Calculated properties

NaCeSe2 (space group R-3m) | r2SCAN+rVV10 | formation energy: -1.95 eV/atom
NaBi (space group P4/mmm) | r2SCAN+rVV10 | formation energy: -0.40 eV/atom; vs expt.: formation enthalpy -63.5 kJ/mol (powder)
ScAuGe (space group P63mc) | r²SCAN | formation energy: -0.79 eV/atom
Ca5Y3Se8 (space group R-3m) | r2SCAN+rVV10 | formation energy: -2.21 eV/atom